First-principles data

compound & symmetry & theory & remark & volume [A^3/atom] & experimental value \\
\hline
tetragonal Sr$_{5}$Ca & P4/mmm, No. 123 & PET-MAD-S 1.6 (machine-learned potential) & doubtful: it relaxed to a cell whose proportions differ from the given one's by over 8% & 53.7 & - \\
U3Fe2PtGa3 & P-6 & r2SCAN & doubtful: the cell isn't fully relaxed & 18.1 & - \\
orthorhombic germanium(IV) sulfide & Fdd2, No. 43 & PET-MAD-S 1.6 (machine-learned potential) & doubtful: it relaxed to a cell whose proportions differ from the given one's by over 8% & 26.8 & volume = 24.82 Å³/atom (diffraction) \\
orthorhombic Ti$_{3}$V$_{2}$Mo & Cmmm, No. 65 & HSE06 & not the ground state; doubtful & 15.3 & - \\
orthorhombic CsRbSr$_{2}$Cl$_{6}$ & Cmmm, No. 65 & PBEsol & - & 33.5 & - \\
trigonal Zr$_{6}$CO$_{2}$ & P-31m, No. 162 & r2SCAN & - & 16.3 & - \\
trigonal Zr$_{2}$N & P-3m1, No. 164 & r2SCAN & - & 16.4 & - \\
cubic Ta$_{6}$SnAu & Pm-3, No. 200 & PBEsol & - & 17.8 & - \\
Ta3W13 & Amm2 & r2SCAN & - & 16.3 & - \\
cubic Nb$_{6}$CoRh & Pm-3, No. 200 & LDA & - & 16.0 & - \\
Ti4AgAl5 & P4/mmm & PBEsol & - & 15.8 & - \\
monoclinic Sr$_{2}$IrCdIn & Cm, No. 8 & r2SCAN & - & 28.8 & - \\
orthorhombic calcium peroxide & Immm, No. 71 & HSE06 & - & 12.8 & - \\
monoclinic SnGe$_{4}$Te$_{5}$ & Cm, No. 8 & PBEsol & - & 27.0 & - \\
Ni4In2Sn5Bi & P-42m & HSE06 & - & 20.3 & - \\
orthorhombic Cr$_{2}$Ir$_{3}$Rh$_{9}$Pd$_{2}$ & Fmm2, No. 42 & PBEsol & - & 13.5 & - \\